According to rSCAN, Bi1 Hf1 Mg2 O6 [R3, No. 146] has a theoretical band gap of 0.00 eV.
According to r2SCAN, AuSb3O6 [P2/m] (at 15 GPa) has a theoretical band gap of 0.56 eV.
At the HSE06 level, ordered Mo₀.₅W₀.₅N [P-6m2, No. 187] shows a theoretical band gap of 0.00 eV.
Measurements on In5P2As3 (alloy, F-43m) find a band gap of 0.79 eV (film, 77 K, photoluminescence). According to PBEsol, In5P2As3 [I-4m2] (-0.8% biaxial strain in the (110) plane) has a theoretical band gap of 0.00 eV.
At the HSE06 level, Nb2SbO7F [Cmmm] (-3% biaxial strain in the (001) plane) shows a theoretical band gap of 3.44 eV.
At the MVS level, C₆H₆O₄ [P2₁, No. 4] shows a theoretical band gap of 3.91 eV.
According to PBEsol, gamma-ZrH [P4₂/mmc, No. 131] has a theoretical band gap of 0.00 eV.
Experiment gives YTaO4 (P2/c) an optical gap of 5.1 eV (at an unstated temperature, from absorption and luminescence, on a powder). At the HSE06 level, M'-type YTaO₄ shows a theoretical band gap of 5.76 eV.
According to LDA, ordered GaP₀.₈₇₅Sb₀.₁₂₅ [I-42m, No. 121] (+1.6% biaxial (001) strain at constant perpendicular cell length) has a theoretical band gap of 0.96 eV.
Experimentally, unstrained Sn (Fd-3m) has a band gap of 0 eV (at an unstated temperature). According to HSE06, Sn [Cmcm, No. 63] (ε_biax = -1.5% in the (001) plane) has a theoretical band gap of 0.31 eV.
In experiments on unstrained SnS (Pnma), the band gap is 1.1 eV. According to HSE06, beta-SnS (ε_biax = +1% in the (010) plane) has a theoretical band gap of 0.94 eV.
At the vdW-DF2 level, Ge4SSeTe2 [C2/m] (on the lattice of Sn4SSeTe2) shows a theoretical band gap of 0.60 eV.